Simulation summary

SrCaZrFeO6 (F-43m); PET-OMat-S (machine-learned potential); volume per atom 12.9 Å^3/atom
AgAu₄Pd (P6̄m2), under 6 GPa; PBEsol; volume per atom 16.4 Å^3/atom
CrReO₆ (P4mm); PET-OMAD-S (machine-learned potential); volume per atom 12.7 Å^3/atom
Ge₆O (P3̄1c); MACE-MPA-0 (machine-learned potential); volume per atom 17.9 Å^3/atom
Bi₂TaSe₃ (P3m1); PBE+D3(BJ); volume per atom 24.7 Å^3/atom
ScB₇N₈ (Amm2); rev-vdW-DF2; volume per atom 9.6 Å^3/atom
Fe₂TiO₄ (Fd3̄m); PET-OMat-S (machine-learned potential); volume per atom 11.5 Å^3/atom; vs lab value: volume 11.14 Å³/atom (diffraction)
FeB-type HfSi (Pnma); PET-OMAD-S (machine-learned potential); volume per atom 16.7 Å^3/atom; vs lab value: volume 16.97 Å³/atom (diffraction)
GaAs; PBEsol; volume per atom 22.7 Å^3/atom; vs lab value: volume 22.59 Å³/atom (diffraction)
ordered Hf₀.₅Zr₀.₅O₂ (C2/m), ε_biax = -1% in the (010) plane; PBE; volume per atom 10.9 Å^3/atom
CsCl-type PdIn, -1% uniaxial deformation along [001]; PET-MAD-S 1.6 (machine-learned potential); volume per atom 17.5 Å^3/atom
LiMg₂Pt (Fm3̄m), ε_biax = +2% in the (111) plane; PET-OMAD-S (machine-learned potential); volume per atom 16.6 Å^3/atom
Co₃Ni₂₀P₆ (Fm3̄m); PBE; volume per atom 11.4 Å^3/atom
cubic double perovskite Cs₂NaBiI₆, ε_biax = +1.5% in the (111) plane; r2SCAN; volume per atom 48.0 Å^3/atom
ZrCo₆Si₆ (P6/mmm); r2SCAN; volume per atom 11.8 Å^3/atom
ordered CuGaS₀.₅Se₁.₅ (P3m1); optB88-vdW; volume per atom 22.4 Å^3/atom